First-principles data

* rhombohedral K1 Li1 O6 Ta2 (R3), 6 GPa: DFT (PBE) calculated E$_{gap}$ 3.20 eV
* monoclinic Ni1 O4 W1 (P2/c), uniaxial [100] strain of +3%, laterally clamped: B3LYP (remark: not the ground state) calculated E$_{gap}$ 3.64 eV [observed: unstrained Ni1 O4 W1 (wolframite, P2/c): band gap = 2.97 eV]
* GaAl2BN4 (Pm): HSE06@PBE calculated E$_{gap}$ 4.02 eV
* AlSb (F-43m): DFT (PBE) calculated E$_{gap}$ 1.24 eV [observed: band gap = 1.6 eV]
* tetragonal Br1 F1 Rb2 (P4/mbm), 2 GPa: HSE06@PBE calculated E$_{gap}$ 5.11 eV
* cubic Br1 Cl3 Na4 (Pm$\bar{3}$m), biaxially strained by +4.5% in the (001) plane, cell otherwise fixed: DFT (PBEsol) calculated E$_{gap}$ 4.45 eV
* CaF2 (P42/mnm): DFT (PBE) calculated E$_{gap}$ 6.76 eV [observed: CaF2 (Fm-3m): band gap = 12.0 eV (approximate value)]
* B20 CoSi, biaxially strained by +3.6% in the (001) plane, cell otherwise fixed: SCAN calculated E$_{gap}$ 0.00 eV
* Sr2Zr2Ni3O8 (I4/mmm): DFT (PBEsol) calculated E$_{gap}$ 0.00 eV
* Ba2BiNbO6 (Pmm2): HSE06@PBE calculated E$_{gap}$ 2.64 eV [observed: Ba2BiNbO6 (double perovskite, R-3): band gap = 2.8 eV (film, 300 K, UV-vis-NIR absorption)]
* P-AuBr, uniaxial [100] strain of +2%, laterally clamped: HSE06@PBE calculated E$_{gap}$ 2.46 eV
* orthorhombic Lu2 Nb1 Sc1 (Pmm2), in the unit cell of Y$_2$ScNb: WC calculated E$_{gap}$ 0.00 eV